Computed values

Crystal	Space group	Case	Method	Remark	Result	measured
monoclinic CoGeNi$_3$Si$_3$	Pm, #6	-	LDA	-	atomic volume 12 A^3/atom	-
indium mononitride	-	(11-20)-cut slab, about 7 Å thick, with gallium in place of the outermost indium	r²SCAN	-	E$_{vac}$ − E$_{CBM}$ 4.7 eV	-
hexagonal Ga$_2$SeTe	P6$_3$mc, #186	-	PET-MAD-S 1.6+D3(BJ) (machine-learned potential)	-	atomic volume 27 A^3/atom	-
orthorhombic Hf$_3$N$_4$Zr	Cmmm, #65	neutral Hf-on-Zr antisite, in-plane biaxial strain of +0.75%, (001) orientation (pseudocubic {110}), 32-atom simulation cell, elemental phases as reference	SevenNet-0 (machine-learned potential)	-	defect formation enthalpy ΔH$_f$ -0.1 eV	-
γ-GaSe	R3m	-	PBE+D3(BJ)	-	cell parameter a 3.773 Å; c lattice constant 23.75 Å	a = 3.747, c = 23.91 Å (γ)
rhombohedral NbRu$_4$TaTi$_2$	R-3m, #166	-	r²SCAN	-	N(E) within ~0.4 eV of E$_F$ 1.022 states/eV per atom	-
ZrSn3S8	C2/m	sheet, 1 layer	r2SCAN+D3(BJ)	-	formation energy from the elements -0.8 eV/atom	-
LiNbO3-type nickel titanium trioxide	-	-	r²SCAN	not the ground state	atomic volume 10 A^3/atom	NiTiO3 (R-3): volume 10.11 Å³/atom (diffraction)
Cr2AlB2	Cmmm	Ga substituting for Al, under +1% of biaxial strain in the (100) plane (on the ordered crystal's own axes), 1 in 5	GGA-PBEsol	-	cell parameter a 2.892 Å; b 11.09 Å; c lattice constant 2.930 Å; average distance from the dopant site to its 2 nearest neighbors 2.303 Å; relative variation of the volume per atom 0.024 %	-
monoclinic BiBrCdS$_2$	C2/m, #12	(100)-oriented surface, 19.9 Å thick film	HSE06@PBE	-	E$_{vac}$ − E$_{CBM}$ 3.9 eV	-
monoclinic gadolinium orthoaluminate	C2/m, #12	-	MACE-MPA-0 (machine-learned potential)	-	formation energy from the elements -3.4 eV/atom	GdAlO3 (perovskite, Pnma): formation enthalpy -1785 kJ/mol (298 K)
CaAl2Si2	P-3m1	-	MS2	-	N(E) within ~0.4 eV of E$_F$ 0.093 states/eV per atom	-
hexagonal BaSn$_5$	P6/mmm, #191	-	GGA-PBEsol	-	N(E) within ~0.4 eV of E$_F$ 0.488 states/eV per atom	-
tetragonal Cu$_2$InSe$_4$Tl	I-4, #82	substitutional Zn impurity at the Cu site (site 2 of 2), 1 of 8 replaced	GGA-PBEsol	-	calculated HOMO-LUMO gap 0.000 eV	-
TiO2	P3121	(10-11) surface, 3.9 Å film	LDA+U	-	valence band maximum below the vacuum level 8.2 eV	TiO2 (anatase, I41/amd): ionisation energy 7.3 eV (valence band maximum relative to vacuum)
monoclinic GeSi$_3$Ti$_4$	P2/m, #10	neutral Ti vacancy (site 2 of 5), supercell of 32 atoms	GGA-PBE	-	mean outward displacement of first-shell atoms from the defect site -0.044 Å; largest atomic shift in the host crystal 0.153 Å	-
monoclinic HfN$_5$Ti$_4$	C2/m, #12	neutral Ti vacancy (site 2 of 2), supercell of 30 atoms	GGA-PBEsol	-	mean outward displacement of first-shell atoms from the defect site 0.081 Å; largest atomic shift in the host crystal 0.116 Å	-
W	Im-3m	(111) surface, 7.4 Å film	RPBE	-	E$_{vac}$ − E$_F$ 4.1 eV	work function 4.39 eV (bcc, single crystal, (111) face)
rhombohedral SSeZn$_2$	R3m, #160	neutral Se-on-S antisite, supercell of 28 atoms	GGA-PBEsol	-	calculated maximum gap around the Fermi energy 1.449 eV; calculated HOMO-LUMO gap 1.449 eV	-
ZrOS	P213	-	GGA-PBEsol	-	atomic volume 15 A^3/atom	volume 15.40 Å³/atom (diffraction)
hexagonal AgCd	P-6m2, #187	(11-20)-oriented surface, 7.5 Å thick film	GGA-PBEsol	-	surface formation energy 0.9 J/m²	-
CuAu-ordered AlInAs2	P-4m2	-	PBE0	-	calculated maximum gap around the Fermi energy 2.397 eV; calculated HOMO-LUMO gap 2.397 eV	-
tetragonal LaSbTe	P4/nmm, #129	(100)-oriented surface, 6.5 Å thick film	GGA-PBEsol	-	E$_{vac}$ − E$_F$ 4.3 eV	-
cubic CaS$_4$Sn$_3$	Pm-3m, #221	-	GGA-PBE	-	polycrystalline shear modulus in the Voigt-Reuss-Hill approximation 30.93 GPa; aggregate Young's modulus Y (VRH) 78.38 GPa; stiffness matrix element C11 130.8 GPa; stiffness matrix element C12 18.71 GPa; stiffness matrix element C44 20.32 GPa	-